Compound  Space group  Case  observed  Theory  Result
Mg4Pd3Pt  R-3m, no. 166  -  -  r²SCAN  formation enthalpy -0.77 eV/atom
CuTi2O2(PO4)2  P21/c  -  -  r²SCAN  valence-band separation Ev1 − Ev2 within the VBM spin channel 0.31 eV
hexagonal close-packed rhodium  -  -  Rh (Fm-3m): volume 13.75 Å³/atom (diffraction)  r²SCAN  average volume per atom 13.8 A^3/atom
Y8Te3Se3S  R-3m, no. 166  -  -  r2SCAN+rVV10  formation enthalpy -1.70 eV/atom
Rh2CuZn  P4/mmm, no. 123  -  -  r²SCAN  450 nm reflectance 55 %; 550 nm reflectance 54 %; 633 nm reflectance 57 %; 650 nm reflectance 59 %
CsAgCu2I4  I222, no. 23  -  -  r2SCAN+rVV10  DOS effective mass md* of the conduction band 0.42 m0; conduction band effective density of states Nc at 300 K 6.9e+18 per cm³; energy separation to the next conduction band 0.69 eV; hole mass 2.1 m0; DOS effective mass m*_DOS (holes) 2.1 m0; hole effective density of states (Nv) at 300 K 7.9e+19 per cm³
cesium uranyl chloride  C2/m, no. 12  -  refractive index 1.614 (at 589 nm, least principal value)  r2SCAN shifted to the HSE06 gap+SOC  refractive index (589 nm, 45° from c) 1.73; n(589 nm) at 33° from the a axis 1.75; b-axis refractive index at 589 nm 1.76
Ti2MnFePt2Al2  P-4m2, no. 115  -  -  r²SCAN  logarithmic volume derivative of the magnetic moment 1.85; bulk modulus of elasticity 196 GPa
Ba2ZnAs2  Cmc21, no. 36  -  -  r2SCAN+rVV10  CBM effective mass 0.58 m0
KPbSnBr5  C2/c, no. 15  119Sn Mössbauer effect  -  r2SCAN+rVV10  δIS (Sn, rel. to CaSnO3 or SnO2) 3.92 mm/s; electric quadrupole splitting at the tin nucleus 0.62 mm/s; Vzz at the Sn nucleus -6.91 ×10²¹ V/m²; ηQ(Sn) 0.69
CaAu2F12  P-4m2  -  -  r2SCAN+SOC  magnitude of the valence-band spin splitting 1 meV; spin splitting of the conduction band 0.00 meV
RbNaPH  P3m1, no. 156  -  -  r2SCAN+rVV10  conduction-band effective mass parallel to the ab plane 0.27 m0; effective electron mass in the c direction 0.56 m0